Computed values

r2SCAN+U run on ScPO₄ in Cmcm finished: cell volume per atom = 11.8 Å³/atom [experiment: ScPO4 (I41/amd): volume 10.43 Å³/atom (diffraction)]
DFT-HSE06 run on InAlO2 in R-3m finished: cell volume per atom = 11.7 Å³/atom
DFT-r2SCAN run on LiCuO in I4/mmm finished: cell volume per atom = 11.2 Å³/atom [experiment: volume 11.50 Å³/atom (diffraction)]
revTPSS run on CoIn₃ in P4₂/mnm finished: cell volume per atom = 19.8 Å³/atom [experiment: volume 20.70 Å³/atom (diffraction)]